V2CP2 (C2/m)
functional: vdW-DF3-opt2
volume: 11.5 Å³/atom

tetragonal Au4 Ti3 Zr1 (P4mm, #99)
functional: r2SCAN meta-GGA
volume: 17.6 Å³/atom

orthorhombic Rh1 V1 (Cmmm, #65)
functional: r2SCAN+D3(BJ)
volume: 13.2 Å³/atom
lab value: Rh1 V1 (P4/mmm): volume 13.58 Å³/atom (diffraction)

monoclinic C3 Si2 (C2/m, #12)
functional: GFN1-xTB (tight binding)
volume: 10.4 Å³/atom

Pt3Au2Cu (P-3m1), -1.5% uniaxial strain along [1-100]
functional: r2SCAN meta-GGA
volume: 15.4 Å³/atom

tetragonal C2 Ge1 Si1 (P-4m2, #115)
functional: GFN1-xTB (tight binding)
volume: 11.8 Å³/atom

WMo3 (Immm)
functional: r2SCAN+SOC
volume: 15.7 Å³/atom

Rh2IrAl3 (P4/mmm)
functional: DFT (PBEsol)
volume: 13.2 Å³/atom

monoclinic Ag1 Au1 Ba2 Sb2 (Pc, #7)
functional: PET-MAD-S 1.6 (machine-learned potential)
volume: 31.8 Å³/atom

hexagonal Ge1 La1 Ni1 (P-6m2, #187)
functional: HISS+SOC
volume: 21.2 Å³/atom

rhombohedral As7 Ga3 In4 (R3m, #160)
functional: PET-OMAD-S (machine-learned potential)
volume: 25.9 Å³/atom

monoclinic In2 N5 Sc2 Y1 (Cm, #8), +4.5% biaxial strain in the (001) plane
functional: DFT (PBEsol)
volume: 13.1 Å³/atom

hexagonal Al5 Mn1 (P-62m, #189)
functional: vdW-DF3-opt1
volume: 14.2 Å³/atom

rhombohedral Cl6 Hg1 Na2 Pb1 (R3, #146)
functional: DFT-LDA
volume: 24.5 Å³/atom

tetragonal Al4 Co6 Nb1 Ta1 (I4/mmm, #139)
functional: DFT (PBEsol)
volume: 12.0 Å³/atom

SrZn2GaSi (I4mm)
functional: PET-OMat-S (machine-learned potential)
volume: 20.0 Å³/atom

tetragonal Pt1 Ta1 (P4/mmm, #123)
functional: BEEF-vdW
volume: 16.6 Å³/atom

monoclinic Cu1 O2 Y1 (C2/m, #12)
functional: DFT (PBEsol)
volume: 15.1 Å³/atom

tetragonal Bi3 Cs2 K2 Mg4 Sb1 (I4mm, #107)
functional: DFT (PBEsol)
volume: 35.3 Å³/atom

tetragonal Bi1 In4 Sb3 (I4mm, #107), at 1 GPa
functional: r2SCAN-L
volume: 29.3 Å³/atom

rhombohedral Ga3 In1 P3 Sb1 (R3m, #160)
functional: r2SCAN meta-GGA
volume: 23.7 Å³/atom

In2SnTeO8 (Cmmm), at 2 GPa
functional: r2SCANh
volume: 12.1 Å³/atom

monoclinic Au2 Cu1 Fr1 Se2 (C2/m, #12)
functional: r2SCAN meta-GGA
volume: 32.4 Å³/atom

rock-salt CaTe, +4.5% biaxial strain in the (110) plane
functional: vdW-DF-cx
volume: 33.7 Å³/atom
lab value: unstrained CaTe (Fm-3m): volume 31.93 Å³/atom (diffraction)